Computed values

chalcopyrite CuGaSe2, at 2 GPa by PET-OMat-S (machine-learned potential) → volume 21.9 Å³ per atom [measured: CuGaSe2 (I-42d) at ambient pressure: volume = 21.76 Å³/atom (293 K, diffraction)]
N7Sc4Y3 [C2/m], C2/m order with 43% unlike pairs by DFT-PBE → formation energy -1.79 eV per atom
GeN3O2Y3 [Fmm2], on the lattice of La3GeN3O2 by DFT (r2SCAN) → mean distance to the nearest neighbour 2.063 Å, mean distance from the Y site to its first shell of neighbours 2.698 Å
Al2B3InN6 [P3m1] by PET-OMAD-S (machine-learned potential) → formation energy -0.68 eV per atom